Calculations on YPd2B2C (I4/mmm) with phonons alone in r2SCAN, at 300 K yield a mean free path of conduction electrons at room temperature with the r2SCAN meta-GGA of 2.4 nm.
Calculations on tetragonal PaLuO4 (P4/mmm) with r2SCAN yield a calculated lowest direct bandgap of 2.78 eV.
Calculations on Hf2GeN2I4 (Pm) with r2SCAN+D4 yield a magnetization M of 0.0 μ_B/atom.
With r2SCAN+rVV10, we obtain for monoclinic Ta2O5 (C2/m) a formation enthalpy of -3.1 eV per atom. Measurements on Ta2O5 (phase not stated) find a formation enthalpy of -2062 kJ/mol.
With r2SCAN+rVV10, for the best-conducting or the mean polarisation, we obtain for BaCu4As2 (R-3m) (remark: above a zero of ε1 at 0.81 eV that is too damped to count) a lowest plasmon excitation energy (polarization-averaged or polarized along the best-conducting direction) of 12.86 eV.
With r2SCAN, we obtain for rhombohedral La3H2S2 (R-3m) a magnetization M of 0.0 μ_B/atom.
Calculations on monoclinic Sc2Ge2O7 (C2/c) with r2SCAN yield an electronic dielectric constant of 4.26, a lowest zone-center optical phonon frequency of 99 cm⁻¹, a wavenumber of the highest vibrational mode at the Brillouin zone center with TO–LO splitting of 854 cm⁻¹ and an average polar-mode frequency ⟨ω⟩ of 219 cm⁻¹.
With r2SCAN, we obtain for tetragonal Fe2LaSi2 (I4/mmm) a ρ of 5.94 g/cm^3, an E_hull (compound itself excluded from the hull) of 26 meV atom⁻¹ and a cohesive energy per atom of 5.00 eV per atom.
Calculations on LiGa2F5 (C2) with r2SCAN yield a magnetization M of 0.0 μ_B/atom.
Calculations on rhombohedral InYS3 (R-3) with HSE06 yield a calculated band-gap energy of 2.8 eV.
With a learned potential, at 300 K with vibrations, on a structure that the potential relaxed and DFT didn't, we obtain for tetragonal LiNaTe (P4/nmm) a vibrationally corrected equilibrium volume at room temperature (machine learning interatomic potential) of 25.16 A^3/atom. Experimentally, LiNaTe (Pnma) has a volume of 25.07 Å³/atom (diffraction).
With r2SCAN+rVV10, we obtain for NaAlSeS (Cc) a formation enthalpy of -1.3 eV per atom.
With r2SCAN, we obtain for hexagonal BiSr (P6_3/mmc) a volume per atom of 40 A^3/atom.
Calculations on orthorhombic GaInBeF4 (Pnma) with HSE06 yield a calculated lowest direct bandgap of 3.02 eV.
Calculations on tetragonal Zn2IrMg (I4/mmm) with a learned potential, at 300 K with vibrations, on a structure that the potential relaxed and DFT didn't yield a vibrationally corrected equilibrium volume at room temperature (machine learning interatomic potential) of 14.50 A^3/atom.
With r2SCAN, we obtain for Sr2CdSi2O7 (P-421m) a volume per atom of 15 A^3/atom.